When undoped Na2In2GeSe6 (Cc) is measured, the band gap is 2.47 eV (powder, UV-vis-NIR diffuse reflectance). At the HSE06 level, Al substituting for Ge in Na2In2GeSe6 (Cc) (1 in 4) shows a calculated widest DOS gap near the Fermi level EF of 1.571 eV, a calculated gap between the highest occupied and lowest unoccupied levels of 0.777 eV, a total spin moment per cell of 1 Bohr magnetons and a maximum spin magnetic moment on a single atom of 0.270 Bohr magnetons. At the HSE06 level, the (100) surface of BaCaTe4 (P4/nbm) (10.3 Å film) shows an electron affinity (EA) of 3.38 eV. At the PET-OMAD-S (machine-learned potential) level, TiNbSi4 (F222) shows a modulus of rigidity (Hill average) of 111.8 GPa, a VRH Young's modulus of 268.2 GPa, a VRH Poisson's ratio of 0.199, an aggregate compressional wave velocity VP of 7.749 km s⁻¹, a vt (polycrystal) of 4.748 km s⁻¹ and a Debye temperature from elastic constants of 645.6 K. At the LDA level, a neutral Sn vacancy (V_Sn) in Pb2Sn2S3Te (P-1, no. 2) (32-site supercell) shows a calculated widest DOS gap near the Fermi level EF of 0.244 eV and a calculated gap between the highest occupied and lowest unoccupied levels of 0.000 eV. According to PBEsol, the (010) surface of Mn2Rh3Si (Cmmm) (18.9 Å film) has a work function Φ of 4.79 eV. At the MACE-MPA-0 (machine-learned potential) level, Cd4HgSeTe4 (Cm, no. 8) shows a softest optical mode frequency at q = 0 (negative if unstable) of 24.44 cm⁻¹. At the LDA level, neutral H at an interstitial site (H_i) in Mg6Y2Zr (P6/mmm, no. 191) (27-atom supercell, elemental reference states) (remark: doubtful: it includes the strain energy of another functional's geometry) shows a defect formation enthalpy ΔHf of -0.84 eV. At the EAM (force field) level, the (110) surface of AgCu2 (I4/mmm) (9.6 Å film) shows a surface energy per unit area of 1.15 J m⁻². According to r2SCAN+D3(BJ)-ATM, a neutral S vacancy (site 2 of 2) in BaCu2GeS4 (P3121) (24-atom cell, from the pure elements) has a defect formation enthalpy ΔHf of 2.28 eV. According to HSE06, a (100)-oriented BaSr2Pd2 surface (Cmc21, no. 36) (slab thickness = 4.5 Å) has a calculated band gap Eg of 0.00 eV. According to MACE-MPA-0 (machine-learned potential), a (010)-oriented ScAgTe2O8 surface (Cmmm, no. 65) (slab thickness = 10.7 Å) has a surface energy per unit area of 0.15 J m⁻². At the r2SCAN level, AgZn2MnS4 (I-42m, no. 121) shows a density of states within about 0.4 eV of the Fermi energy of 0.271 states/eV per atom, a spin polarization near the Fermi level of 98.45 % and a maximum spin magnetic moment on a single atom of 3.901 Bohr magnetons. At the BEEF-vdW level, YZr2Zn (P4mm, no. 99) (remark: doubtful: it includes the strain energy of another functional's geometry) shows an E_form of -0.11 eV per atom. According to r2SCAN+SOC, As incorporated on the Bi sublattice (As_Bi) in NiBi2 (Pa-3, no. 205) (1 out of 16) (remark: doubtful: it includes the strain energy of another functional's geometry) has an energy of substitution of -0.22 eV. According to r2SCAN, a neutral Ni vacancy (V_Ni) (site 1 of 4) in Mg3HfNi8 (Cm, no. 8) (36-atom supercell, elemental reference states) has a defect formation enthalpy ΔHf of 1.78 eV. At the r2SCAN level, Co incorporated on the Ir sublattice (Co_Ir) in IrRh (R-3m, no. 166) (1 out of 16) shows a density of states within about 0.4 eV of the Fermi energy of 1.095 states/eV per atom, a spin polarization near the Fermi level of -1.94 % and a maximum spin magnetic moment on a single atom of 2.049 Bohr magnetons. At the PET-OMat-S (machine-learned potential) level, Ag2Cu4AsPS8 (Pm) shows an average volume per atom of 19.4 Å³/atom. At the PBEsol level, Co substituting for Ni in Pt2NiZn (P4/mmm) (1 in 8) shows a density of states within about 0.4 eV of the Fermi energy of 0.955 states/eV per atom, a spin polarization near the Fermi level of -1.86 %, a total spin moment per cell of 1.298 Bohr magnetons and a maximum spin magnetic moment on a single atom of 1.716 Bohr magnetons. According to LDA, a sheet of In2Ga4Te3Se3 (Cm) (1 layer) (remark: doubtful: it includes the strain energy of another functional's geometry) has an E_form of -0.35 eV per atom. At the r2SCAN level, a (100)-oriented BaAuIn2Si surface (I4mm, no. 107) (slab thickness = 4.6 Å) shows a work function Φ of 3.61 eV. According to vdW-DF, LaPdZn11 (P-1, no. 2) has a density of states within about 0.4 eV of the Fermi energy of 0.332 states/eV per atom. At the TM level, a (100)-oriented slab of Ti2ZnAl3 (≈8-Å-thick layer, indices in the ordered crystal's lattice basis) shows a work function Φ of 4.21 eV. At the HSE12 level, Ba2Y2O5 (C2/m, no. 12) shows a calculated smallest valence-to-conduction band gap at the same k-point of 5.022 eV. According to PBEsol, a (100) film of Cr4Ru (about 10 Å thick ({210} on the underlying cubic axes), with Mn for the outermost Cr) (remark: doubtful) has an average nearest-neighbor distance of 2.409 Å, a z_max − z_min of the atomic positions of 8.707 Å and a substituent–host nearest-neighbor distance in the film of 2.399 Å.